formula & symmetry & case & functional & result & measured \\
\hline
AlIn$_2$GaO$_6$ & R3 & - & GGA-PBE & electron effective mass 0.25 m_e & - \\
3C-SiC & - & - & HSE & theoretical band gap 2.3 eV & band gap = 2.23 eV (3C, 298 K, indirect) \\
orthorhombic tridymite (SiO$_2$) & C222$_1$ & +1.6% uniaxial strain along [100] & non-SCC DFTB (tight binding) & volume 14 Å³/atom & unstrained SiO2 (C2221): volume = 15.08 Å³/atom (diffraction) \\
ordered Sn$_{0.2}$Si$_{0.8}$ & Cm & +1.2% biaxial strain in the (001) plane & GGA-PBEsol & longest distance from Sn to its first shell of neighbours 2.595 Å; strain normal to the (001) plane -0.530 % & - \\